Computed values

crystal  space group  system  method  remark  maximum zone-center phonon frequency (no LO-TO splitting) [cm-1]  experiment
AlB2-type HfB2  P6/mmm, #191  -  PET-OMat-S (machine-learned potential)  without LO-TO splitting  790  -
cubic KAlO2  -  -  PBEsol  without LO-TO splitting  960  -
A-La2O3  -  shear strain of +6.75% between the [1-100] and [11-20] directions  WC  without LO-TO splitting  443  unstrained La2O3 (P-3m1): highest zone-centre phonon 408 cm⁻¹ (single crystal, Raman spectroscopy)
Ge1 Os1  P213, #198  biaxially strained by -0.8% in the (111) plane  PET-OMAD-S+D3(BJ) (machine-learned potential)  without LO-TO splitting  315  -
Pt1 S2  P-3m1, #164  -0.5% [11-20] uniaxial strain  MACE-MPA-0+D3(BJ) (machine-learned potential)  doubtful: it relaxed to a cell whose proportions differ from the given one's by over 8%; without LO-TO splitting  325  Pt1 S2 (P-3m1): highest zone-centre phonon 343 cm⁻¹ (film, Raman)
Ga4 S2 Se1 Te1  P3m1, #156  -  PBE+D3(BJ)  without LO-TO splitting  334  -
Mo1 Ru1  P-6m2, #187  biaxially strained by -3.6% in the (0001) plane  PBEsol  without LO-TO splitting  168  -
CuAu-I ordered InGaAs2  P-4m2, #115  biaxially strained by +1.5% in the (001) plane  revPBE  without LO-TO splitting  221  -
O4 Si1 Sn1  I41md, #109  -  rigid-ion Morse (force field)  without LO-TO splitting  994  -
CsCl-type TaMo  -  -  PBE  without LO-TO splitting  221  -
N2 Ta1 V1  P-6m2, #187  -  PBE  without LO-TO splitting  633  -
Li3TaO4  Pmn21  -  PBEsol  without LO-TO splitting  834  -
rutile GeO2  P42/mnm  -  LDA  without LO-TO splitting  841  highest zone-centre phonon 873 cm⁻¹ (rutile-type, 300 K, micro-Raman spectroscopy)
O4 Si1 Ti1  I41md, #109  constrained to the GeSiO4 lattice  PBE  without LO-TO splitting  908  -
Cd2 S1 Se1  P-4m2, #115  -  vdW-DF2  without LO-TO splitting  238  -
GaBC  P-6m2  -  MACE-MPA-0 (machine-learned potential)  doubtful: it relaxed to a cell whose proportions differ from the given one's by over 8%; without LO-TO splitting  655  -